r²SCAN run on Tl2WO6 (space group #41) (remark: no self-trapped carrier was found) finished: self-trapping energy E_ST for electrons = 0.00 eV
r²SCAN run on AgCu2O4 (space group #14), (11-1) surface finished: workfunction = 6.24 eV
r²SCAN run on Ca2ZrO4 (space group #55), (130) surface finished: surface formation energy = 1.26 J/m2
r²SCAN run on Ti8Ir4PtAu3Zn2 (space group Amm2) (remark: the magnetic order is undecided) finished: maximum local magnetic moment = 0.72 μB, net magnetization = 0.00 T, abs((N_↑ − N_↓)/(N_↑ + N_↓)) at E_F = 0.00 %, magnetic energy difference ΔE = E_other − E_FM (lowest-energy other order) = -2 meV per magnetic atom
r²SCAN run on LaZn3As3 (space group #194) finished: density = 5.90 g cm⁻³, signed distance to the hull of all other phases (positive above) = 11 meV/atom
r²SCAN run on Co (space group Fm-3m), (110) surface finished: workfunction = 4.55 eV [experiment: Co (fcc, Fm-3m): work function = 5 eV]
G0W0 from r2SCAN (with r2SCAN's spin-orbit coupling added) run on GeSe (germanium selenide) (space group #40) finished: calculated spin-orbit-corrected G0W0 minimum direct gap = 1.66 eV, calculated difference between the direct and fundamental band gaps (G0W0+SOC) = 0.79 eV
RPBE run on Pd3Zn23 (space group P-6), (0001) surface (remark: relaxed again to a volume 9% larger than its try's) finished: adsorption energy of atomic hydrogen at the GGA-RPBE level = 0.16 eV, RPBE-calculated adsorption energy E_ads for CO = -0.57 eV, E_ads(H) − E_ads(CO) (RPBE) = 0.73 eV
HSE run on LiNi7Mo8O32 (space group C2) finished: E_g (HSE06) = 0.09 eV
r2SCAN+U run on Ni9Al2O12 (space group #12), (11-3) surface finished: surface formation energy = 1.69 J/m2
r²SCAN run on Li6Mg6In6Te17Se (space group P1) finished: bulk modulus K = 29 GPa
HSE06+D3 run on Bi2S3 (bismuth(III) sulfide) (space group #166) finished: average volume per atom = 24.8 Å³ per atom [experiment: Bi2S3 (Pnma): volume = 25.36 Å³/atom (diffraction)]
r²SCAN run on LiAlS2 (lithium aluminum disulfide) (space group #122) finished: density = 2.06 g cm⁻³, signed distance to the hull of all other phases (positive above) = -87 meV/atom, E_coh = 4.24 eV atom⁻¹
r²SCAN run on Fe4GaB4 (space group Immm), elements: metals finished: lowest energy change on exchanging the positions of two dissimilar atoms = 1.62 eV
r²SCAN run on Zr6Nb2O17 (space group #5) finished: formation energy = -3.48 eV atom⁻¹
r2SCAN+rVV10 run on GaAl3Te5 (space group #155), (11-20) surface finished: surface formation energy = 0.25 J/m2
r2SCAN+rVV10 run on MgZn2SnPN5 (space group #4), (10-2) surface finished: surface formation energy = 1.70 J/m2
r²SCAN run on Ti3CO2 (space group #70) finished: formation energy = -2.19 eV atom⁻¹
r²SCAN run on Ti2Ge2Nb2N3 (space group #164) finished: average volume per atom = 12.2 Å³ per atom
r2SCAN+rVV10 run on Cs3SiB11H2 (space group #107) finished: formation energy = -0.17 eV atom⁻¹
HSE run on Li2Sr4BiAsTe2 (space group #59) finished: calculated energy gap = 1.62 eV
r2SCAN+rVV10 run on V2ZnAl2C (space group #194) finished: net magnetic moment μ = 0.00 μ_B/atom
r2SCAN+rVV10 run on SiBCP (space group #160), (11-20) surface finished: IP = 5.40 eV
r²SCAN run on Mn5Co4Au4Sn (space group #65) finished: maximum local magnetic moment = 3.71 μB, net magnetization = 0.00 T, abs((N_↑ − N_↓)/(N_↑ + N_↓)) at E_F = 0.00 %, magnetic energy difference ΔE = E_other − E_FM (lowest-energy other order) = -13 meV per magnetic atom
HSE run on Rb4NaVWO4F8 (space group #8) finished: calculated lowest direct bandgap = 4.91 eV, calculated E_gap with SO coupling = 4.87 eV
r2SCAN+rVV10 run on Cu2Al2Te3Se (space group #31) finished: density = 5.23 g cm⁻³, signed distance to the hull of all other phases (positive above) = 27 meV/atom, E_coh = 3.70 eV atom⁻¹
r²SCAN run on Cu29Be3Ge4 (space group #8) finished: average volume per atom = 11.6 Å³ per atom
HSE06+D3 run on AgCuBeSiTe4 (space group I-4) finished: net magnetic moment μ = 0.00 μ_B/atom
GGA-PBEsol run on K2BeF4 (potassium tetrafluoroberyllate) (space group #62) finished: bulk modulus K = 31 GPa
r²SCAN run on ScGeS (space group #129) finished: formation energy = -1.32 eV atom⁻¹
HSE run on KSc(CO3)2 (space group #148) finished: calculated lowest direct bandgap = 5.81 eV
RPBE run on orthorhombic PdSn, compare: mixture finished: electronic band gap from the Hammer–Hansen–Nørskov (RPBE) functional = 0.00 eV [experiment: band gap = 0 eV (B31, a metal, no gap)]